Computed values

According to hybrid DFT (HSE06), SbPO4 (space group P21/m) has a net magnetization of 0.00 μ_B/atom. According to r²SCAN+rVV10 with independent particles and G0W0's gap, at long wavelengths, rhombohedral NaNbTe₂ (space group R3m) has a static birefringence Δn (IPA) of 0.860 and an index of refraction n(λ → ∞) at the independent-particle level of 3.67. According to hybrid DFT (HSE06), cristobalite-type BAsO₄ has a computed bandgap energy of 6.86 eV. At the r²SCAN+rVV10 level, orthorhombic Li₂BeF₄ (space group Pnma) shows a computed bandgap energy of 7.91 eV. At the phonons alone in r²SCAN, at 300 K level, LiPt3Sn2 (space group P6/mmm) shows a r2SCAN electron mean free path at 300 K of 17.8 nm. At the hybrid DFT (HSE06) level, monoclinic LiY₃SiSe₆S (space group P2₁) shows a computed bandgap energy of 2.67 eV. At the r²SCAN+U level, tetragonal CoAsO₄ (space group I4₁md) shows a ΔEf of -1.31 eV per atom. According to DFT (r2SCAN), ZrTiN2 (space group R-3m) has an E_compound − E_competing phases of 51 meV per atom and a Fermi-level density of states of 0.40 per eV per atom. At the anisotropic Eliashberg theory in PBEsol level, tetragonal LaCuSi₃ (space group I4mm) shows a superconducting critical temperature Tc (anisotropic Migdal–Eliashberg) of 2.5 K. According to DFT (r2SCAN), tetragonal CaTc₂P₂ (space group I4/mmm) has a density of 5.98 g/cm^3, an E_compound − E_competing phases of -34 meV per atom, a cohesive energy of 5.13 eV per atom and a Fermi-level density of states of 0.64 per eV per atom. At the DFT-PBEsol level, tetragonal BaRuB (space group P4/nmm) shows a cell volume per atom of 25.2 Å³ per atom. According to r²SCAN with independent particles and HSE06's gap, at long wavelengths, tetragonal CaZnTi₂O₆ (space group P4₂mc) has a static birefringence Δn (IPA) of 0.027 and an index of refraction n(λ → ∞) at the independent-particle level of 2.28. At the r²SCAN with independent particles and vdW-DF-cx's gap, where absorption reaches 1 per μm level, rhombohedral GaS (space group R-3m) shows an optical absorption edge taken at α = 1 μm⁻¹ of 2.00 eV. At the r²SCAN+rVV10 level, orthorhombic TlF (space group Cmcm) (remark: without LO-TO splitting) shows a maximum zone-center phonon frequency (no LO-TO splitting) of 243 cm-1. According to hybrid DFT (HSE06), monoclinic InBO₂ (space group P2₁) has a computed bandgap energy of 2.06 eV. At the r²SCAN, averaged at 300 K level, SrB4O7 (space group Pmn21) shows a mean hole effective mass mh* of 5.16 m0. According to hybrid DFT (HSE06), α-BiB₃O₆ has a computed smallest direct band-gap energy Eg,dir of 5.85 eV and a computed electronic band gap Eg with SOC included of 4.86 eV. As measured, BiB3O6 (C2) has a band gap of 4.55 eV (single crystal). At the r²SCAN+rVV10 level, PrO(NO3) (space group Pcca) (remark: 4f levels left out) shows a computed bandgap energy of 3.26 eV. At the DFT (r2SCAN) level, rhombohedral ordered CaI₀.₇₅Cl₁.₂₅ (space group R3) shows a cell volume per atom of 30.4 Å³ per atom. According to hybrid DFT (HSE06), Si4OCl4 (space group P2/m) has a computed bandgap energy of 2.09 eV. According to DFT (r2SCAN), orthorhombic Nb₂Pd₃S₈ (space group Pbam) has a cell volume per atom of 20.8 Å³ per atom. According to linear response in PBEsol, tetragonal InPb₂Sn₂ (space group I4/mmm) has an electron-phonon mass enhancement parameter λ of 1.43. According to r²SCAN+U+rVV10, cubic Cs₂CdVBr₆ (space group Fm-3m) has a minimum VB1–VB2 splitting over states near the VBM of 0.03 eV, an effective hole mass mh* along the direction of smallest mass of 4.41 m0, a highest hole effective mass in any crystal direction of 4.41 m0 and a separation ΔE between the top valence band and the next lower band at the hole band edge of 0.14 eV. According to DFT (r2SCAN), orthorhombic CeRuGeSi (space group Cmcm) has a density of 7.42 g/cm^3, an E_compound − E_competing phases of -23 meV per atom, a cohesive energy of 5.58 eV per atom and a Fermi-level density of states of 0.55 per eV per atom.